DFT results

With r2SCAN, we obtain for Ba2Cr2N5 (C2/c) a volume of 15.9 Å³ per atom.
With r2SCAN+rVV10, we obtain for orthorhombic chromium(II) iodide a volume of 33.4 Å³ per atom. As measured, CrI2 (Cmc21) has a volume of 33.43 Å³/atom (diffraction).
Calculations on RbPF6 (R-3) with PBE yield a volume of 16.7 Å³ per atom.
Calculations on UO3 (P2/m) with r2SCAN+rVV10 yield a volume of 15.7 Å³ per atom. As measured, UO3 (Pm-3m) has a volume of 17.82 Å³/atom (diffraction).
With PBE, we obtain for AuCu3-type LuPt3 a volume of 17.0 Å³ per atom. Measurements on it find a volume of 16.33 Å³/atom (diffraction).
Calculations on BaLuTa2N5 (P4/mmm) with r2SCAN yield a volume of 13.8 Å³ per atom.
With LDA, we obtain for Hf9Re3PtSi (P63/mmc) a volume of 18.5 Å³ per atom.
Calculations on Li8Al4As (R3m) with PBE yield a volume of 16.8 Å³ per atom.
With r2SCAN, we obtain for Na5Fe3O8 (P43212) a volume of 10.7 Å³ per atom.
With r2SCAN, we obtain for KRh2As2 (I4/mmm) a volume of 21.4 Å³ per atom.
With PBE, we obtain for YPt2B (P6222) (no spin) a volume of 16.5 Å³ per atom.
Calculations on Sr4Sn3VO12 (P21/m) with r2SCAN+U yield a volume of 12.8 Å³ per atom.
Calculations on LiGeP (P3m1) with rev-vdW-DF2 yield a volume of 19.0 Å³ per atom.
With r2SCAN, we obtain for Th2Ni3S2 (P21/c) a volume of 18.8 Å³ per atom.
With r2SCAN+rVV10, we obtain for LaHBr (R-3m) a volume of 24.3 Å³ per atom.
Calculations on Cs4RaU3O12 (Fmm2) with r2SCAN yield a volume of 21.1 Å³ per atom.
Calculations on arsenic telluride (As2Te3) (P21/c) with r2SCAN+rVV10 yield a volume of 30.9 Å³ per atom. Experiment gives As2Te3 (C2/m) a volume of 28.35 Å³/atom (300 K, diffraction).
With r2SCAN+rVV10, we obtain for Mn4SnTe2 (I4/mmm) a volume of 25.7 Å³ per atom.
Calculations on PtSbTe (P213) with r2SCAN yield a volume of 24.0 Å³ per atom.
With r2SCAN, we obtain for Sc2Ti2As3 (I213) a volume of 17.6 Å³ per atom.
With PBE, we obtain for BeMnF4 (Cmcm) a volume of 12.7 Å³ per atom.
Calculations on PbIr2S4 (Fd-3m) (NSP calculation) with r2SCAN yield a volume of 21.2 Å³ per atom.
Calculations on LaGa2Ge2 (I4/mmm) with PBE yield a volume of 22.0 Å³ per atom.
With r2SCAN+D4, we obtain for mercury(II) bromide iodide (HgIBr) (Pnma) a volume of 37.1 Å³ per atom.
With r2SCAN+U, we obtain for GdVO3 (Pnma) a volume of 11.5 Å³ per atom.
With r2SCAN+rVV10, we obtain for Ta3Tc (Fm-3m) a volume of 16.7 Å³ per atom.
Calculations on Cs2CuRhBr6 (Fm-3m) with r2SCAN+rVV10 yield a volume of 27.9 Å³ per atom.
With r2SCAN, we obtain for NaCu2W2Cl9 (P-6) a volume of 23.3 Å³ per atom.
With r2SCAN+rVV10, we obtain for lithium calcium silicate (Li2CaSiO4) (I-42m) a volume of 10.1 Å³ per atom. In experiments on it, the volume is 10.33 Å³/atom (diffraction).
With r2SCAN+rVV10, we obtain for Mo3B2S9 (P-62m) a volume of 18.0 Å³ per atom.
With PBE, we obtain for Ag12Te5S2 (P1) a volume of 23.5 Å³ per atom.
With r2SCAN+rVV10, we obtain for CsReCl5 (P4/mmm) a volume of 33.1 Å³ per atom.